At the r²SCAN+SOC level, Mg<sub>4</sub>IrRhGe<sub>2</sub> (P-6m2, No. 187) shows a calculated bandgap energy of 0.00 eV.
According to LDA, a pseudobrookite Sc<sub>2</sub>TiO<sub>5</sub>(001) slab (5.0 Å film) has a calculated bandgap energy of 3.08 eV.
At the HSEsol level, a Sr<sub>2</sub>ScBiO<sub>6</sub>(11-20) slab (R-3, No. 148) (8.7 Å film) shows a calculated bandgap energy of 2.73 eV.
At the LDA level, the (11-20) surface of Cd2Hg3S2Te3 (R3m) (8.8 Å film) shows a calculated bandgap energy of 0.87 eV.
At the r²SCAN+rVV10 level, Ir2I5Br (Cm) shows a calculated bandgap energy of 1.42 eV.
At the r²SCAN+rVV10 level, Ta2NbWRu2 (Cmmm) shows a calculated bandgap energy of 0.00 eV.
At the HSE06 level, a TiTaWRu(110) slab (P4mm, No. 99) (4.4 Å film) shows a calculated bandgap energy of 0.00 eV.
At the rMS-RPBEl level, Ca<sub>2</sub>MgHf<sub>9</sub>N<sub>3</sub> (P-3m1, No. 164) shows a calculated bandgap energy of 0.00 eV.
At the HSE06 level, In4GaAs4Sb (I-4m2) shows a calculated bandgap energy of 0.20 eV.
At the AM05 level, a (100) film of RuRh3 (about 8 Å thick, with Os for the outermost Ru) shows a calculated bandgap energy of 0.00 eV.
At the r²SCAN level, a SrAu<sub>6</sub>Ge(11-20) slab (R-3m, No. 166) (13.7 Å film) shows a calculated bandgap energy of 0.00 eV.
At the PBEsol level, the (010) surface of Ag2Te2S (C2/m) (4.2 Å film) (remark: doubtful: the gap is so narrow that the bands may be crossed or inverted) shows a calculated bandgap energy of 0.03 eV.
At the r²SCAN+rVV10 level, a ZrNiGe(100) slab (P4/nmm, No. 129) (13.3 Å film) shows a calculated bandgap energy of 0.00 eV.
According to HSE06, a (100) film of Ti2RuSi2 (about 9 Å thick (on the ordered crystal's own axes), with V for the outermost Ti) has a calculated bandgap energy of 0.00 eV.
According to PBEsol, Ni3AuZn2 (P4/mmm) has a calculated bandgap energy of 0.00 eV.
At the HSE06 level, a KRhF<sub>6</sub>(11-20) slab (R-3m, No. 166) (11.3 Å film) shows a calculated bandgap energy of 1.60 eV.
According to SOGGA, CoPtSe4 (P1) has a calculated bandgap energy of 0.00 eV.
At the HSE12s level, Ga<sub>5</sub>PAs<sub>4</sub> (I-4m2, No. 119) shows a calculated bandgap energy of 1.69 eV. In experiments on Ga5PAs4 (alloy, F-43m), the band gap is 1.62 eV (300 K).
According to HSE06+D3(BJ), Zr<sub>3</sub>TiTe<sub>8</sub> (R-3m, No. 166) has a calculated bandgap energy of 0.00 eV.
At the HSE06 level, Cs<sub>3</sub>La<sub>3</sub>TeS<sub>5</sub> (Cm, No. 8) shows a calculated bandgap energy of 3.01 eV.
According to HSE06, a W<sub>2</sub>Fe<sub>3</sub>Si(10-10) slab (P6<sub>3</sub>/mmc, No. 194) (12.2 Å film) has a calculated bandgap energy of 0.00 eV.
According to r²SCAN, a wurtzite manganese monoselenide(10-10) slab (7.2 Å film) (remark: not the ground state) has a calculated bandgap energy of 0.79 eV. In experiments on MnSe (P63mc), the band gap is 3.5 eV (nanostructure, optical gap).
At the HSE06 level, Sn<sub>2</sub>PN<sub>3</sub> (P2<sub>1</sub>, No. 4) shows a calculated bandgap energy of 0.49 eV.
According to B1WC, Sr2NiPdSe4 (C2/m) (remark: doubtful) has a calculated bandgap energy of 1.06 eV.